DFT-HSE06 predicts that Nb₂BC [Amm2, No. 38] has a calculated bandgap energy of 0.00 eV. MS-PBEl predicts that ZrNbVN₃ [P3̄m1, No. 164] has an average DOS within approximately ±0.4 eV of the Fermi level of 0.370 states/eV per atom. DFT-PBEsol predicts that TaRuCu4 [F-43m] has an E_form of -0.02 eV atom⁻¹. PET-OMat-S (machine-learned potential) predicts that C15 NbCr₂ (+0.8% uniaxial strain along [001]) (remark: without LO-TO splitting) has a top zone-centre optical mode of 388 cm⁻¹. PBEsol+DMFT predicts that Ti₂Pt [I4/mmm, No. 139] has a largest lasting magnetic moment of any d shell in the paramagnetic regime of 0.085 μ_B, a maximum equal-time d-shell moment of 1.632 μ_B and a ratio of the quasiparticle effective mass to the band mass of 1.136. DFT-r2SCAN gives lutetium oxide [Pbcn, No. 60] (remark: without LO-TO splitting) a top zone-centre optical mode of 597 cm⁻¹. Experimentally, Lu2O3 (Ia-3) has a highest zone-centre phonon of 612 cm⁻¹ (Raman). MACE-MPA-0 (machine-learned potential) gives Cd₂HgZnS₄ [Pmm2, No. 25] an E_form of -0.55 eV atom⁻¹. DFT-PBEsol predicts that Ca₂Bi₂AlBO₈ [Cm, No. 8] (remark: doubtful) has an average electron effective mass of 0.92 m_e. MACE-MPA-0 (machine-learned potential) predicts that TiVSi [P4/nmm, No. 129] (-1% uniaxial strain along [100]) has an average volume per atom of 14.3 A^3/atom. DFT-r2SCAN gives NaGeH [P21/m] an E_form of -0.17 eV atom⁻¹. DFT-r2SCAN predicts that MgHfIrTl [F4̄3m, No. 216] (remark: doubtful) has a mean electronic dielectric constant ε∞ of 20.04 and a long-wavelength refractive index n∞ averaged over polarisation directions of 4.476. PET-OMat-S (machine-learned potential) predicts that InGa2P3 [I-4m2] (-2.4% biaxial strain in the (001) plane) has a strain-induced change in total energy of 9.386 meV atom⁻¹ and a ⟨σ∥⟩ (tension positive) of -2.851 GPa. DFT-PBEsol predicts that Ti₄NbCo [P4/mmm, No. 123] (+6.75% shear strain between [001] and [100]) (remark: without LO-TO splitting) has a top zone-centre optical mode of 302 cm⁻¹. rVV10 predicts that LiMn₃S₄F₂ [P3̄m1, No. 164] has an E_form of -1.24 eV atom⁻¹. DFT-PBEsol gives Y₄C₂SbP [P6̄m2, No. 187] (on the lattice of Sc4C2SbP) an average DOS within approximately ±0.2 eV of the Fermi level of 0.304 states/eV per atom. DFT-HSE06 predicts that Mn₂GeSiAs₄ [I4̄, No. 82] (remark: not the ground state) has a largest single-site spin moment (m_max) of 4.506 μ_B.